Compound & Symmetry & System & Method & Remark & Result & measured \\
\hline
Ag$_5$CuNi$_2$ & P2/m, No. 10 & - & LDA & doubtful: it includes the strain energy of another functional's geometry & ΔE$_f$ 0.23 eV per atom & - \\
In$_2$TeSe & Cm, No. 8 & uniaxial strain ∥ [010]: +3% & HSE06+D3 & - & calculated minimum vertical band gap 1.437 eV; elastic strain energy 3.785 meV/atom; uniaxial stress (+ tensile, − compressive) 1.276 GPa & - \\
BaZnO2 & P3121 & -2.4% uniaxial strain along [0001] & PBEsol & - & atomic volume 16.3 Å3/atom & unstrained BaZnO2 (P3121): volume 16.84 Å³/atom (diffraction) \\
LaK$_2$RbBr$_6$ & R3, No. 146 & +1% biaxial strain in (0001), no Poisson relaxation & MACE-MPA-0+D3(BJ) (machine-learned potential) & - & elastic strain energy 0.804 meV/atom; direction-averaged in-plane stress σ$_{ip}$ (positive for tension) 0.309 GPa & - \\
InZnSc$_2$ & P4/mmm, No. 123 & - & HSE06 & - & bulk modulus 76 GPa & - \\
TlRbGeCl$_5$Br & Imm2, No. 44 & - & PBEsol+SOC & - & calculated energy gap 1.74 eV & - \\
ZnAg$_2$SiS$_2$Se$_2$ & Fmm2, No. 42 & using the Ag$_2$CdSiS$_2$Se$_2$ cell parameters & PBEsol & - & lowest zone-centre optic mode frequency (negative when imaginary) 44.74 cm⁻¹ & - \\
Ca$_4$TeO$_3$ & Pm-3m, No. 221 & - & PBEsol & - & transverse elastic wave velocity in the polycrystal 3.612 km/s; Debye characteristic temperature from elastic data 443.9 K & - \\
Fe$_2$BaC$_2$ & I4/mmm, No. 139 & +3% biaxial strain in (001), no Poisson relaxation & LDA (VWN) & - & density of states within about 0.2 eV of the Fermi energy 0.540 states/eV per atom & - \\
TiSc & P-3m1, No. 164 & 4/4 superlattice & PBEsol & - & net magnetization 0.14 μB/atom & - \\
Be$_2$Cd$_2$MgTe$_5$ & I-4m2, No. 119 & - & PBEsol & - & static dielectric constant ε$_0$ 10.1 & - \\
delafossite AgAlO2 & R-3m & - & r2SCAN & - & a 2.880 Å; lattice parameter c 18.39 Å; theoretical density 6.293 g cm⁻³; average nearest-neighbor distance 1.966 Å; minimum first-shell distance around Al 1.917 Å; longest center-to-vertex distance in the Al coordination polyhedron 1.917 Å & a = 2.887, c = 18.316 Å (3-layer polytype, powder XRD) \\